Task: estimate the r2SCAN+D3(BJ) result for Si substituting for Ga (site 1 of 3) in ScGa3Al3N7 (R3m) (16.7% Si).
Answer: calculated largest E_g near the Fermi energy 0.935 eV and calculated gap between the highest occupied and lowest unoccupied levels 0.000 eV

Q: What does HSE06 give for the Zn_Al defect in johachidolite AlB₃CaO₇ (1 out of 4)?
A: The calculated largest E_g near the Fermi energy is 5.768 eV, the calculated gap between the highest occupied and lowest unoccupied levels is 1.157 eV, the net spin magnetisation per cell is 1 μB and the largest local magnetic moment (spin contribution) is 0.213 μB.

Task: estimate the SOGGA result for Cd3Se2Te (I-4m2).
Answer: calculated largest E_g near the Fermi energy 0.357 eV and calculated gap between the highest occupied and lowest unoccupied levels 0.357 eV

Task: estimate the HSE06 result for the Mn_Zn defect (site 2 of 3) in Cd₃HgTe₇Zn₃ (#8) (1 out of 9).
Answer: calculated largest E_g near the Fermi energy 1.413 eV, calculated gap between the highest occupied and lowest unoccupied levels 1.413 eV, net spin magnetisation per cell 5 μB and largest local magnetic moment (spin contribution) 4.596 μB

Q: What does HSE06 give for the neutral Frᵢ defect in Fr₂PtTe₂ (#71) (supercell of 35 atoms)?
A: The calculated largest E_g near the Fermi energy is 1.691 eV and the calculated gap between the highest occupied and lowest unoccupied levels is 0.000 eV.

Task: estimate the HSE06@PBE result for GeO₈Si₂Zn₂ (#2).
Answer: calculated largest E_g near the Fermi energy 4.224 eV and calculated gap between the highest occupied and lowest unoccupied levels 4.224 eV

Task: estimate the HSE06 result for a neutral Si-on-Sn antisite in Si4Ge3Sn (Amm2) (32-atom cell).
Answer: calculated largest E_g near the Fermi energy 0.719 eV and calculated gap between the highest occupied and lowest unoccupied levels 0.719 eV

Task: estimate the vdW-DF-cx result for Se substituting for S in 3R β-CuCNS (R3m) (1 in 8).
Answer: calculated largest E_g near the Fermi energy 2.174 eV and calculated gap between the highest occupied and lowest unoccupied levels 2.174 eV
As measured, undoped CuCNS (beta, hexagonal (rhombohedral), R3m) has a band gap of 3.6 eV (powder, UV-visible absorption).

Q: What does HSE06 give for ordered Ge₀.₉₃₇₅Si₀.₀₆₂₅ (#42)?
A: The calculated largest E_g near the Fermi energy is 0.819 eV and the calculated gap between the highest occupied and lowest unoccupied levels is 0.819 eV.

Q: What does HSE06 give for the Au_Mg defect in BeMgP₄Si₂ (#82) (1 out of 4)?
A: The calculated largest E_g near the Fermi energy is 1.475 eV and the calculated gap between the highest occupied and lowest unoccupied levels is 0.000 eV.

Q: What does r²SCAN give for the Ca_K defect in CdK₂O₂ (#60) (1 out of 16)?
A: The calculated largest E_g near the Fermi energy is 1.677 eV and the calculated gap between the highest occupied and lowest unoccupied levels is 0.000 eV.

Task: estimate the MS-PBEl result for the neutral V_Sb defect (site 1 of 4) in Al₃PSb₂ (#6) (supercell of 48 atoms).
Answer: calculated largest E_g near the Fermi energy 0.567 eV and calculated gap between the highest occupied and lowest unoccupied levels 0.000 eV

Q: What does HSE06 give for the Mg_Hg defect in mercuric telluride (#154) (1 out of 12)?
A: The calculated largest E_g near the Fermi energy is 1.260 eV and the calculated gap between the highest occupied and lowest unoccupied levels is 1.260 eV.
As measured, undoped HgTe (zincblende, F-43m) has a band gap of 0.0 eV (298 K, zero-gap, direct).

Q: What does HSE06 give for the neutral V_Se defect (site 3 of 3) in Pb₇Se₅Te₂ (#12) (supercell of 42 atoms)?
A: The calculated largest E_g near the Fermi energy is 0.655 eV and the calculated gap between the highest occupied and lowest unoccupied levels is 0.655 eV.

Task: estimate the r2SCANh result for cinnabar-type CdTe (P3121).
Answer: calculated largest E_g near the Fermi energy 1.031 eV and calculated gap between the highest occupied and lowest unoccupied levels 1.031 eV
As measured, CdTe (sphalerite, F-43m) has a band gap of 1.5 eV (at Γ).

Task: estimate the HSE06+D3(BJ) result for the Pb_Sb defect in SbSe₂ (#12) (1 out of 12).
Answer: calculated largest E_g near the Fermi energy 1.159 eV and calculated gap between the highest occupied and lowest unoccupied levels 0.000 eV

Q: What does HISS give for Ir substituting for Rh in a sheet of RhSbS3 (1 in 8)?
A: The calculated largest E_g near the Fermi energy is 1.413 eV and the calculated gap between the highest occupied and lowest unoccupied levels is 1.413 eV.

Q: What does r2SCAN+rVV10 give for a neutral Se vacancy (site 2 of 2) in a sheet of Hf2S3Se (36-atom cell)?
A: The calculated largest E_g near the Fermi energy is 1.705 eV and the calculated gap between the highest occupied and lowest unoccupied levels is 0.000 eV.

Task: estimate the HSE06 result for the neutral Kᵢ defect in CsF₆KSe (#149) (supercell of 27 atoms) (remark: doubtful: the run may have ended in a false, metastable or unconverged electronic or spin state).
Answer: calculated largest E_g near the Fermi energy 3.614 eV and calculated gap between the highest occupied and lowest unoccupied levels 0.386 eV

Task: estimate the HSE06 result for the neutral V_Co defect in AuCoNa₂O₄ (#38) (supercell of 32 atoms) (remark: not the ground state; doubtful).
Answer: calculated largest E_g near the Fermi energy 1.088 eV

Task: estimate the GGA-PBEsol result for RbAgI2 (I-4m2).
Answer: calculated largest E_g near the Fermi energy 2.052 eV and calculated gap between the highest occupied and lowest unoccupied levels 2.052 eV

Task: estimate the BEEF-vdW result for AlO₄W (#12).
Answer: calculated largest E_g near the Fermi energy 1.196 eV and calculated gap between the highest occupied and lowest unoccupied levels 1.196 eV

Q: What does r²SCAN give for the Zn_Tl defect (next to 2 At and 4 Br) in AtBr₃Tl₄ (#65) (1 out of 16)?
A: The calculated largest E_g near the Fermi energy is 1.195 eV and the calculated gap between the highest occupied and lowest unoccupied levels is 0.665 eV.

Q: What does HSE06 give for AgAu₁₅Hf₁₆In₁₆ (#217)?
A: The calculated largest E_g near the Fermi energy is 0.525 eV and the calculated gap between the highest occupied and lowest unoccupied levels is 0.525 eV.

Q: What does HSE06@PBE give for CaP₂Zn₂ (#164)?
A: The calculated largest E_g near the Fermi energy is 1.598 eV and the calculated gap between the highest occupied and lowest unoccupied levels is 1.598 eV.

Q: What does HSE06 give for Ta substituting for Ti in MgTiIrGa (F-43m) (1 in 16)?
A: The calculated largest E_g near the Fermi energy is 1.590 eV and the calculated gap between the highest occupied and lowest unoccupied levels is 0.000 eV.

Q: What does SCAN+rVV10 give for the neutral Al_Hf defect in AlCrFeHf (#216) (supercell of 32 atoms) (remark: doubtful)?
A: The calculated largest E_g near the Fermi energy is 0.636 eV and the calculated gap between the highest occupied and lowest unoccupied levels is 0.000 eV.

Q: What does HSE06 give for the Pb_Sc defect (site 3 of 4) in Al₂GaN₇Sc₄ (#8) (1 out of 12)?
A: The calculated largest E_g near the Fermi energy is 2.122 eV and the calculated gap between the highest occupied and lowest unoccupied levels is 0.000 eV.

Task: estimate the N12-SX result for ordered PbS₀.₅Te₀.₅ (#1).
Answer: calculated largest E_g near the Fermi energy 1.020 eV and calculated gap between the highest occupied and lowest unoccupied levels 1.020 eV

Q: What does rev-vdW-DF2 give for the Al_In defect in InN₃Sc₂ (#47) (1 out of 4)?
A: The calculated largest E_g near the Fermi energy is 0.748 eV and the calculated gap between the highest occupied and lowest unoccupied levels is 0.748 eV.

Task: estimate the r2SCAN+D3(BJ)-ATM result for RbVN2 (Fd-3m).
Answer: calculated largest E_g near the Fermi energy 0.795 eV and calculated gap between the highest occupied and lowest unoccupied levels 0.795 eV

Task: estimate the mBEEF result for the Ge_Si defect in wurtz-stannite Ag₂S₄SiZn (1 out of 4).
Answer: calculated largest E_g near the Fermi energy 1.840 eV and calculated gap between the highest occupied and lowest unoccupied levels 1.840 eV
In experiments on undoped Ag2S4SiZn (Pc), the optical gap is 3.28 eV.